{"compound": "ordered Si0.5Ge0.5", "space_group": "R3m", "method": "PET-OMat-S (machine-learned potential)", "volume [A^3/atom]": 22.0}
{"compound": "HfTeF2", "space_group": "P4/mmm", "system": "(001) plane strained biaxially by +2%", "method": "DFT (PBEsol)", "volume [A^3/atom]": 23.9}
{"compound": "ordered Cd0.4Zn0.6S", "space_group": "R3m", "method": "DFT (PBE)", "volume [A^3/atom]": 22.6}
{"compound": "SiO2 (silicon(IV) oxide)", "space_group": "I4_1/amd", "method": "SevenNet-l3i5 (machine-learned potential)", "volume [A^3/atom]": 8.8, "experiment": "SiO2 (P3221): volume 13.03 Å³/atom (diffraction)"}